{"compound": "tetragonal Ag2HgI4", "space_group": "P-42m, No. 111", "system": "Cd_Hg, 25% Cd substitution", "method": "HSE06", "calculated widest band gap in the vicinity of the Fermi level [eV]": 2.291, "calculated HOMO-LUMO gap [eV]": 2.291, "expt.": "Ag2HgI4 (I-4): band gap 2.45 eV (nanostructure, diffuse reflectance)"}
{"compound": "monoclinic Sr2PbSnO6", "space_group": "P2_1/c, No. 14", "system": "neutral Pb_Sn, supercell of 40 atoms", "method": "HSE06", "calculated widest band gap in the vicinity of the Fermi level [eV]": 2.034, "calculated HOMO-LUMO gap [eV]": 2.034}
{"compound": "monoclinic SnSi6Ge7", "space_group": "Cm, No. 8", "method": "GFN1-xTB (tight binding)", "calculated widest band gap in the vicinity of the Fermi level [eV]": 0.337, "calculated HOMO-LUMO gap [eV]": 0.337}
{"compound": "monoclinic TaNbO5", "space_group": "C2, No. 5", "system": "neutral Ta_Nb, supercell of 28 atoms", "method": "N12-SX", "calculated widest band gap in the vicinity of the Fermi level [eV]": 4.585, "calculated HOMO-LUMO gap [eV]": 4.585}
{"compound": "trigonal ordered GaTe0.25Se0.5S0.25", "space_group": "P3m1, No. 156", "method": "r2SCAN+D3(BJ)", "calculated widest band gap in the vicinity of the Fermi level [eV]": 1.081, "calculated HOMO-LUMO gap [eV]": 1.081}
{"compound": "tetragonal MgAl2Se4", "space_group": "I-42m, No. 121", "method": "rMGGAC", "calculated widest band gap in the vicinity of the Fermi level [eV]": 3.346, "calculated HOMO-LUMO gap [eV]": 3.346}
{"compound": "rhombohedral KBr3", "space_group": "R-3m, No. 166", "method": "HSE06", "calculated widest band gap in the vicinity of the Fermi level [eV]": 3.224, "calculated HOMO-LUMO gap [eV]": 3.224}
{"compound": "Cd6HgSeTe6", "space_group": "R3m", "system": "neutral Te vacancy (site 1 of 6), 42-atom cell", "method": "HSE06", "calculated widest band gap in the vicinity of the Fermi level [eV]": 0.885, "calculated HOMO-LUMO gap [eV]": 0.885}
{"compound": "triclinic Ag2Mo2O7", "method": "r2SCANh", "remark": "doubtful: this method may have relaxed the cell to another structure than the given one", "calculated widest band gap in the vicinity of the Fermi level [eV]": 2.739, "calculated HOMO-LUMO gap [eV]": 2.739, "expt.": "band gap 2.63 eV (diffuse reflectance)"}
{"compound": "Tl2ZnSiTe4", "space_group": "I-42m", "method": "HSE06", "calculated widest band gap in the vicinity of the Fermi level [eV]": 0.995, "calculated HOMO-LUMO gap [eV]": 0.995}
{"compound": "monoclinic MgTiTa2O8", "space_group": "C2, No. 5", "method": "DD-r2SCANH", "calculated widest band gap in the vicinity of the Fermi level [eV]": 5.113, "calculated HOMO-LUMO gap [eV]": 5.113}
{"compound": "Ag2HgSiSe2Te2", "space_group": "C2", "system": "Zn substituting for Hg, 1 in 4", "method": "B1WC", "calculated widest band gap in the vicinity of the Fermi level [eV]": 0.961, "calculated HOMO-LUMO gap [eV]": 0.961}
{"compound": "orthorhombic Pb4F7I", "space_group": "Cmcm, No. 63", "method": "DD-PBE0", "calculated widest band gap in the vicinity of the Fermi level [eV]": 4.552, "calculated HOMO-LUMO gap [eV]": 4.552}
{"compound": "tetragonal LaVO4", "space_group": "I4_1/amd, No. 141", "system": "Sr_La, 1 in every 6 substituted", "method": "HSE06", "calculated widest band gap in the vicinity of the Fermi level [eV]": 4.283, "calculated HOMO-LUMO gap [eV]": 0.000, "total magnetization of the cell [Bohr magnetons]": 1, "largest atomic spin magnetic moment [Bohr magnetons]": 0.159, "expt.": "undoped LaVO4 (monoclinic monazite, P21/c): band gap 3.5 eV (powder)"}
{"compound": "TiO2(B)", "space_group": "C2/m", "system": "P substituting for O (site 2 of 4), 1 in 24", "method": "DD-r2SCANH", "calculated widest band gap in the vicinity of the Fermi level [eV]": 2.267, "calculated HOMO-LUMO gap [eV]": 2.267, "total magnetization of the cell [Bohr magnetons]": 1, "largest atomic spin magnetic moment [Bohr magnetons]": 0.397, "expt.": "TiO2 (TiO2 (B), C2/m): band gap 3.0 eV (n-type)"}
{"compound": "Hg3Zn2Te5", "space_group": "C2", "method": "PBE0", "calculated widest band gap in the vicinity of the Fermi level [eV]": 1.301, "calculated HOMO-LUMO gap [eV]": 1.301}
{"compound": "Cd7Se3Te4", "space_group": "R3m", "system": "As substituting for Se (site 1 of 3), 1 in 9", "method": "r2SCAN+D4", "remark": "doubtful: the moment doesn't fit the electron count, so bands are partly filled on this k-mesh", "calculated widest band gap in the vicinity of the Fermi level [eV]": 0.657, "calculated HOMO-LUMO gap [eV]": 0.000}
{"compound": "rhombohedral ZnO", "space_group": "R3m, No. 160", "system": "neutral Va_Zn (site 3 of 3), supercell of 24 atoms", "method": "HSE06", "calculated widest band gap in the vicinity of the Fermi level [eV]": 1.708, "calculated HOMO-LUMO gap [eV]": 0.164, "total magnetization of the cell [Bohr magnetons]": 2, "largest atomic spin magnetic moment [Bohr magnetons]": 0.486, "expt.": "undoped ZnO (phase not stated): band gap 3.37 eV (intrinsic ZnO)"}
{"compound": "ilmenite-type ZnTiO3", "space_group": "R-3, No. 148", "method": "r²SCAN", "calculated widest band gap in the vicinity of the Fermi level [eV]": 3.485, "calculated HOMO-LUMO gap [eV]": 3.485, "expt.": "band gap 3.1 eV"}
{"compound": "triclinic SnZnO2", "space_group": "P-1, No. 2", "system": "neutral Va_Sn (4-fold site), supercell of 32 atoms", "method": "HSE06", "calculated widest band gap in the vicinity of the Fermi level [eV]": 1.740, "calculated HOMO-LUMO gap [eV]": 1.740}
{"compound": "rhombohedral SrI2", "space_group": "R-3m, No. 166", "system": "Br_I (site 2 of 2), 1 in every 16 substituted", "method": "r2SCAN+D3(BJ)", "calculated widest band gap in the vicinity of the Fermi level [eV]": 4.196, "calculated HOMO-LUMO gap [eV]": 4.196}
{"compound": "monoclinic ScAlNb2O8", "space_group": "Cm, No. 8", "system": "neutral Va_O (site 3 of 8), supercell of 36 atoms", "method": "LDA", "calculated widest band gap in the vicinity of the Fermi level [eV]": 2.940, "calculated HOMO-LUMO gap [eV]": 0.000}
{"compound": "Sc2CdSnO6", "space_group": "R3", "system": "Ti substituting for Sc (site 2 of 2), 1 in 8", "method": "r2SCAN+D3(BJ)", "calculated widest band gap in the vicinity of the Fermi level [eV]": 3.338, "calculated HOMO-LUMO gap [eV]": 0.000}
{"compound": "orthorhombic MgZn2O3", "space_group": "C222_1, No. 20", "system": "Al_Mg, 1 in every 8 substituted", "method": "r2SCAN+D3(BJ)", "calculated widest band gap in the vicinity of the Fermi level [eV]": 2.014, "calculated HOMO-LUMO gap [eV]": 0.000, "expt.": "MgZn2O3 (alloy, P63mc): band gap 3.99 eV (film, optical transmission)"}